the (1 0 2) dicopper selenide surface (P43212) was studied in r²SCAN+rVV10, where its ionization energy equals 4.62 eV.

Within r2SCAN meta-GGA, Ti3Sc (P63/mmc) is found to have a mean atomic volume of 18.9 Å³ per atom.

Within r2SCAN meta-GGA, orthorhombic platinum monosilicide (Pnma) is found to have a net magnetic moment μ of 0.00 Bohr magnetons per atom.

Within r²SCAN+U, V3Ba2O9 (P21) is found to have a net magnetic moment μ of 0.00 Bohr magnetons per atom.

Experiment gives PbSnF4 (fluorite, Fm-3m) a band gap of 3.5 eV (quenched to room temperature). tetragonal lead tin tetrafluoride was studied in r²SCAN+rVV10, where its computed band gap Eg equals 3.63 eV.

SnBi2Sb2 (P3m1) was studied in r²SCAN+rVV10, where its charge-current spin polarization Pj (majority spin positive) equals 0.00 %, its rms Fermi velocity equals 6.50 10⁵ m/s, its minimum plasma energy ħω_p over all directions equals 2.98 eV, its ρ0λ equals 35.0 10⁻¹⁶ Ω m², its resistivity × electron MFP, best axis equals 34.0 10⁻¹⁶ Ω m² and its ρ0λ along the worst transport axis equals 37.3 10⁻¹⁶ Ω m².

SrP (P-62m) (carriers: holes, per-atom: 0.1) was studied in r2SCAN meta-GGA, where its r2SCAN Tc for p-type doping of 0.1 holes per atom equals 0.0 K, its anisotropic Tc at a doping of 0.1 holes per atom (r2SCAN) equals 0.0 K, its λ (r2SCAN, 0.1 holes/atom) equals 0.28 and its logarithmic average frequency of the Eliashberg function α²F(ω) from r2SCAN with 0.1 doped holes per atom equals 14.6 meV.

Within r²SCAN+rVV10, In4Ga4GeSiTe8 (P-4) is found to have a ρ_calc of 5.47 g/cm3, an energy relative to competing phases of 36 meV/atom and a cohesive energy of 3.21 eV atom⁻¹.

Within HSE06 hybrid DFT, delafossite copper(I) gallium oxide (R-3m) (temperature: 300) is found to have a largest principal value of the lattice thermal conductivity tensor at 300 K (HSE06, phonon BTE) of 44.77 W/(m·K), an isotropic average of κl at 300 K in the absence of isotopic disorder (HSE06 Boltzmann transport calculation) of 31.69 W/(m·K), a Γ_4ph/Γ_total of heat-carrying modes (300 K, BTE, HSE06) of 8.6 %, a κ-weighted median phonon MFP (HSE06, BTE, 300 K) of 145.7 nm, an aa component of the lattice thermal conductivity tensor at 300 K (phonon Boltzmann equation, DFT-HSE06) of 24.32 W/(m·K) and a lattice thermal conductivity along the b axis at 300 K from the Boltzmann transport equation with HSE06 of 24.32 W/(m·K).

Within r2SCAN meta-GGA, Ba2BiAlSe5 (Pnma) is found to have a shear modulus of elasticity of 17 GPa and a Young's modulus of elasticity of 42 GPa.

Within r2SCAN meta-GGA, Be2RuYB2 (Pbam) is found to have a shear modulus of elasticity of 118 GPa and a Young's modulus of elasticity of 288 GPa.

the (0 1 0) Ir3TiO8 surface (Immm) was studied in r2SCAN meta-GGA, where its surface energy σ equals 1.47 J/m².

Within HSE06 hybrid DFT, indium sesquitelluride (Cm) (carriers: both) is found to have a minimum vertical separation between the two lowest conduction bands near the CBM (HSE06, up to 5 eV) of 0.10 eV, a minimum effective mass of holes over all directions at the HSE06 level of 0.34 m_e, a HSE06 hole effective mass along the heaviest direction of 2.76 m_e, an assured valence-band density of states effective mass at the HSE06 level of 1.86 m_e, a hole Fermi surface complexity factor (HSE06) of 3.8 and an assured p-type complexity factor at the HSE06 level of 3.8.

Ca7Si2Bi2 (R-3m) was studied in r2SCAN meta-GGA, where its mean atomic volume equals 33.0 Å³ per atom.

AlGaAg2Se4 (I-4) was studied in Meep, on r²SCAN with the gap of HSE06, where its extinction ratio of the wire grid at 248 nm equals 32.7 dB and its optical transmission through the wire-grid polarizer (WGP) at 248 nm equals 42 %.

V2Nb3Al10Li5N20 (P21) was studied in r2SCAN meta-GGA, where its computed band gap Eg equals 1.85 eV.

Within r²SCAN with the coupling to phonons, YSi3 (I4/mmm) is found to have a Sommerfeld constant from r2SCAN with any spin-orbit coupling correction included of 5.32 mJ/(mol K²).

YNa2S2 (P-3m1) was studied in r2SCAN meta-GGA, where its net magnetic moment μ equals 0.00 Bohr magnetons per atom.

PbGeS2 (P21/c) was studied in r²SCAN+rVV10, where its bulk modulus B0 equals 40 GPa.

Within r2SCAN meta-GGA, the (21-34) TaY6O12 surface (R-3) is found to have a surface energy σ of 1.13 J/m².

GeSiTe3 (C2) was studied in HSE06 hybrid DFT, where its computed band gap Eg equals 1.65 eV.

Within PBEsol, with the gap widened to HSE06's, HgMgSi2P4 (I-4) (carriers: both) is found to have a high-frequency dielectric constant with the band gap corrected to the HSE06 value of 9.6 and a static permittivity εs (HSE06-corrected band gap) of 12.5.

SnTi2O6 (Pbcn) was studied in TASK, where its computed TASK band gap indirectness (E_dir − Eg) equals 0.14 eV.

the (2 0 3) Ni2CoFe surface (P4/mmm) was studied in r2SCAN meta-GGA, where its workfunction equals 4.73 eV.

Within HSE06 hybrid DFT, Sr3CoC3N3 (P63/m) is found to have a computed smallest direct band-gap energy Eg,dir of 2.03 eV.

beryllium arsenide (P42/nmc) was studied in r2SCAN meta-GGA, where its bulk modulus B0 equals 83 GPa.

Within r²SCAN+rVV10, the (100) surface of Y2BiO2 (Cmce) is found to have a workfunction of 4.65 eV.

In the lab, HfSi2 (Cmcm) shows a volume of 16.23 Å³/atom (diffraction). Within r²SCAN+D4, C49 hafnium disilicide (Cmcm) is found to have a mean atomic volume of 16.1 Å³ per atom.

Within r²SCAN+rVV10, AuIr9Zr10Ge2Sb8 (Cm) is found to have a bulk modulus B0 of 163 GPa.

the (10-11) Al2C3N6 surface (R-3c) was studied in r2SCAN meta-GGA, where its surface energy σ equals 0.67 J/m².

Within r2SCAN meta-GGA, the (1 2 0) Zr5Te4 surface (I4/m) is found to have a surface energy σ of 0.63 J/m².

Within r2SCAN meta-GGA, Zr2Hf2AgLaSr2O12 (P1) is found to have a mean atomic volume of 13.6 Å³ per atom.